DFT results

When Y8Te3 [C2/m, No. 12] (ε_biax = -1% in the (100) plane) is calculated with DFT (PBEsol), the V/N is 28 Å3/atom.
We ran SG4 on Sn4PbSe5 [I4/m, No. 87] (-1.2% uniaxial strain parallel to [100]) and found that its V/N is 26 Å3/atom.
When palmierite-type Ba3Nb2O8 (at p = 4.5 GPa) is calculated with MS1, the V/N is 17 Å3/atom. Experimentally, Ba3Nb2O8 (R-3m) at ambient pressure has a volume of 17.29 Å³/atom (diffraction).
When BaCd2Al [Cmcm] is calculated with MACE-MPA-0 (machine-learned potential), the V/N is 28 Å3/atom.
We ran DFT (PBEsol) on Mo5Ge3 [I4/mcm] (-0.75% uniaxial strain along [001]) and found that its V/N is 15 Å3/atom.
We ran DFT (r2SCAN) on ordered PdSi2.5Ge0.5P2 [P1, No. 1] and found that its V/N is 17 Å3/atom.
When PdPt2BiTe [P21/m, No. 11] is calculated with DFT (r2SCAN), the V/N is 22 Å3/atom.
When VSiC2 [P3m1, No. 156] (+0.5% uniaxial strain parallel to [11-20]) is calculated with MACE-MPA-0 (machine-learned potential), the V/N is 11 Å3/atom.
We ran DFT (r2SCAN) on ordered Mg0.25Cd0.75Te [Pc, No. 7] and found that its V/N is 35 Å3/atom.
We ran DFT (PBEsol) on TaNbMn [Imma, No. 74] and found that its V/N is 15 Å3/atom.
We ran DFT (PBEsol) on Nb2Cr4Mo3 [P-3m1] and found that its V/N is 14 Å3/atom.
We ran DFT (LDA) on LiO2 (lithium superoxide) [Pnnm, No. 58] and found that its V/N is 8 Å3/atom. When it is measured, the volume is 9.61 Å³/atom (diffraction).
When Lu3IrO [R-3c, No. 167] is calculated with SevenNet-0 (machine-learned potential), the V/N is 19 Å3/atom.
We ran OFR2 on Hf2TiRu [P4/mmm] (-0.75% biaxial strain in the (001) plane) and found that its V/N is 18 Å3/atom.
When AgCuBi [I4/mmm] (-1.2% uniaxial strain along [100]) is calculated with DFT (r2SCAN), the V/N is 20 Å3/atom.
When CTe2 (carbon ditelluride) [Pbcn, No. 60] (ε_biax = +1.6% in the (001) plane) is calculated with r2SCAN+D3(BJ), the V/N is 36 Å3/atom.
When Pd2AuTl [Pm-3m, No. 221] is calculated with DFT (PBEsol), the V/N is 17 Å3/atom.
We ran PET-MAD-S 1.6 (machine-learned potential) on chalcopyrite silver aluminum selenide and found that its V/N is 25 Å3/atom. Experimentally, AgAlSe2 (I-42d) has a volume of 23.83 Å³/atom (diffraction).
When C10H6O6 [C2/c, No. 15] (at p = 3 GPa) is calculated with r2SCAN+D4, the V/N is 9 Å3/atom. In experiments on C10H6O6 (C2/c) at ambient pressure, the volume is 10.47 Å³/atom (296 K, diffraction).
When RaAgSF [P4/nmm] (+3% uniaxial strain along [001]) is calculated with hybrid DFT (HSE06), the V/N is 23 Å3/atom.
We ran DFT (r2SCAN) on ScSi2 (scandium disilicide) [I41/amd, No. 141] and found that its V/N is 17 Å3/atom. Measurements on ScSi2 (P6/mmm) find a volume of 14.97 Å³/atom (diffraction).
When ordered InSb0.5As0.5 [P-6m2, No. 187] is calculated with DFT (r2SCAN), the V/N is 26 Å3/atom.
We ran hybrid DFT (HSE06) on Co3Pd5 [Pmm2, No. 25] (remark: doubtful: the cell isn't fully relaxed) and found that its V/N is 14 Å3/atom.
We ran DFT (r2SCAN) on WPd2Au [R-3m] and found that its V/N is 16 Å3/atom.